Simulation summary

According to PET-OMat-S+D3(BJ) (machine-learned potential), Ba3As2Sb (#189) has a volume of 37.9 Å³/atom. According to PET-OMAD-S (machine-learned potential), ordered Cu2Zn0.5Hg0.5SnSe3Te (#8) (-3% uniaxial strain along [010]) has a volume of 24.4 Å³/atom. At the PET-OMat-S (machine-learned potential) level, ordered TiTa0.5Nb0.5Co2Al2 (#8) (+1.5% biaxial strain in the (001) plane) shows a volume of 14.3 Å³/atom. According to DFT-r2SCAN, AuAgSn4 (#119) has a volume of 24.3 Å³/atom. At the MACE-MPA-0 (machine-learned potential) level, ordered Hf0.5Zr0.5O2 (#88) (-1% biaxial strain in the (001) plane) shows a volume of 11.4 Å³/atom. At the rVV10 level, pentaerythritol (C5H12O4) shows a volume of 7.3 Å³/atom. When C5H12O4 (I-4) is measured, the volume is 7.49 Å³/atom (15 K, diffraction). At the PET-OMat-S (machine-learned potential) level, TlGeP (#156) shows a volume of 27.1 Å³/atom. According to DFT-r2SCAN, MnSn (#12) has a volume of 19.9 Å³/atom. At the DFT-r2SCAN level, Mg2ScPd9 (#166) (at 4 GPa) shows a volume of 16.5 Å³/atom. According to EAM (force field), Pd5Ag (#12) (+1% biaxial strain in the (001) plane) has a volume of 15.2 Å³/atom. According to HSEsol, NbMoAl6 (#123) (-4.5% uniaxial strain along [001]) has a volume of 14.6 Å³/atom. At the DFT-PBEsol level, Tl4MnSnF12 (R-3m) (at 4 GPa) shows a volume of 15.2 Å³/atom. According to PET-MAD-S 1.6 (machine-learned potential), BaGeF (#166) has a volume of 23.8 Å³/atom. According to SevenNet-l3i5 (machine-learned potential), CrMnPt4Al2 (P4/mmm) (remark: not the ground state) has a volume of 14.7 Å³/atom. According to MACE-MPA-0 (machine-learned potential), tetragonal SRO327 (-1.6% biaxial strain in the (001) plane) has a volume of 13.3 Å³/atom. When unstrained Sr3Ru2O7 (I4/mmm) is measured, the volume is 12.96 Å³/atom (diffraction). At the rVV10 level, HfSnSe4 (#2) (P-1 order with 67% unlike pairs) shows a volume of 27.2 Å³/atom. According to DFT-r2SCAN, Hg6Cu (R-3m) has a volume of 22.9 Å³/atom. According to rev-vdW-DF2, TeSO4 (C2/c) (at 4 GPa) has a volume of 15.2 Å³/atom. At the DFT-r2SCAN level, InGa2 (#139) (+1% biaxial strain in the (001) plane) (remark: doubtful: the k-mesh, or the interpolation on it, may be too coarse) shows a volume of 21.2 Å³/atom. According to DFT-PBEsol, Ag2CuSiO4 (#82) has a volume of 12.7 Å³/atom. At the DFT-PBEsol level, In4Al2N3As3 (P3m1) shows a volume of 19.5 Å³/atom. At the PET-OMat-S+D3(BJ) (machine-learned potential) level, Zr5SSe9 (P3m1) (-3% biaxial strain in the (0001) plane) shows a volume of 23.0 Å³/atom. At the DFT-r2SCAN level, YCrPd6 (P4/mmm) (remark: not the ground state) shows a volume of 16.0 Å³/atom. At the DFT-HSE06 level, ordered Ba3Mo0.5W0.5O6 (#148) (-2% biaxial strain in the (10-10) plane) shows a volume of 17.9 Å³/atom. At the WC level, AlB2-type chromium diboride shows a volume of 7.5 Å³/atom. When it is measured, the volume is 7.82 Å³/atom (diffraction). According to rev-vdW-DF2, N (P21) has a volume of 20.6 Å³/atom. At the r2SCAN+D3(BJ) level, Hf3SSe3Te2 (P3m1) shows a volume of 26.4 Å³/atom. According to DFT-PBEsol, RbAsBr4 (C2) has a volume of 36.7 Å³/atom. According to SevenNet-l3i5 (machine-learned potential), Cs2TaBr6 (Fm-3m) has a volume of 38.6 Å³/atom. At the DFT-r2SCAN level, calcium selenite (CaSeO3) (#14) (+0.75% biaxial strain in the (010) plane) shows a volume of 14.4 Å³/atom. According to MEAM (force field), MnCo (#221) (+1.5% uniaxial strain along [001]) has a volume of 11.4 Å³/atom. At the DFT-r2SCAN level, V11Cr (#65) shows a volume of 13.1 Å³/atom.